First-principles data

At the LDA level, MnPd2Zn (Fm-3m) shows an average volume per atom of 13.5 Å3/atom. According to PBEsol, FeCoPdNi (P2/m) has a density of electronic states g(E) within roughly 0.2 eV on either side of the Fermi level of 0.915 states/eV per atom, an average Fermi velocity of 3.240 10⁵ m/s, an electron spin polarization in an energy window around EF of -67.97 % and a maximum atom-resolved spin moment of 2.860 μ_B. According to optB88-vdW, Al2GeSe (I-42d) (-2.4% biaxial strain in the (001) plane, other dimensions held) has a harmonic average of the effective mass of holes over crystal directions of 0.507 m_0, a strain energy per atom of 11.12 meV/atom and an average in-plane stress (tensile positive) of -3.164 GPa. At the HSE06 level, wolframite-type gallium tantalate shows a calculated bandgap of 5.10 eV. In experiments on it, the band gap is 4.61 eV (powder, diffuse reflectance). At the r²SCAN level, Sr3MoO6 (P21/c) (+1% biaxial strain in the (100) plane) shows an average volume per atom of 14.9 Å3/atom. According to PET-OMat-S (machine-learned potential), In2Al3BN6 (R3) has an elastic stiffness c44 of 53.75 GPa, a Voigt-Reuss-Hill Poisson ratio ν_VRH of 0.274, a longitudinal sound speed in the polycrystalline material of 7.333 km/s, an aggregate shear-wave velocity VS of 4.090 km/s and an elastic Debye temperature θD of 594.0 K. According to r²SCAN, TiMnAu6 (P4/mmm) has an average volume per atom of 17.3 Å3/atom. According to SevenNet-0 (machine-learned potential), Cd2InBiO6 (R3) has a formation energy per atom of -1.14 eV per atom.